Q: What does PBE give for a two-dimensional crystal of Ge<sub>2</sub>MoCrTe<sub>6</sub> (uniaxially strained in-plane by +2%, normal to a shortest lattice vector, remaining dimensions unchanged)?
A: The largest spin moment on one atom is 2.940 μB, the energy relative to the unstrained cell is 2.483 meV/atom and the uniaxial stress, positive in tension is 1.030 N/m.

Q: What does LDA give for Ni<sub>3</sub>Cu<sub>4</sub> [C2/m]?
A: The largest spin moment on one atom is 0.000 μB.

Task: estimate the PBE+U result for rutile VO2 [P42/mnm].
Answer: largest spin moment on one atom 1.172 μB

Q: What does PBE give for Mn<sub>5</sub>Pd<sub>10</sub>In<sub>4</sub>Sb [R-3m]?
A: The largest spin moment on one atom is 3.950 μB.

Q: What does PBE give for gadolinium indate [C2/m]?
A: The largest spin moment on one atom is 6.772 μB.

Task: estimate the PBE result for CoSiSb [Pbca].
Answer: largest spin moment on one atom 0.000 μB

Task: estimate the r²SCAN result for Sr<sub>2</sub>MnP<sub>2</sub>O<sub>8</sub> [C2/m].
Answer: largest spin moment on one atom 4.540 μB

Q: What does HSE06 give for MnSnCl<sub>6</sub> [R3] (+1% (0001) biaxial strain)?
A: The largest spin moment on one atom is 4.549 μB.

Q: What does r²SCAN give for LiNiAs<sub>2</sub>O<sub>7</sub> [P2<sub>1</sub>]?
A: The largest spin moment on one atom is 1.020 μB.

Q: What does PBEsol give for HgFeAl₄O₈ [F4̄3m]?
A: The largest spin moment on one atom is 3.511 μB.

Task: estimate the PBE result for Ba2YRuO6 [Fm-3m].
Answer: largest spin moment on one atom 1.851 μB
Experiment gives it an ordered moment of 2.1 μB (for Ru, neutron powder diffraction).

Task: estimate the r²SCAN result for Cs<sub>3</sub>FeZn<sub>2</sub>F<sub>9</sub> [P6<sub>3</sub>/mmc].
Answer: largest spin moment on one atom 3.710 μB

Task: estimate the r²SCAN result for Ba<sub>2</sub>MnAs<sub>2</sub>O<sub>9</sub> [P2<sub>1</sub>/m].
Answer: largest spin moment on one atom 2.850 μB

Task: estimate the PBE+U result for Cs<sub>2</sub>LiCo<sub>3</sub>F<sub>12</sub> [C2/m].
Answer: largest spin moment on one atom 3.260 μB

Task: estimate the PW91 result for CuCrO2 [C2/m] (-1% biaxial strain in the (001) plane).
Answer: largest spin moment on one atom 2.658 μB
In experiments on CuCrO2 (R-3m), the ordered moment is 2.8 μB (for Cr, give or take 0.2, the largest moment of an elliptical helix, at 5 K, by neutron diffraction, on a single crystal).

Q: What does PBE give for CdCoO<sub>2</sub> [P-4m2] (uniaxial strain ε = -0.5% along [110])?
A: The largest spin moment on one atom is 2.518 μB.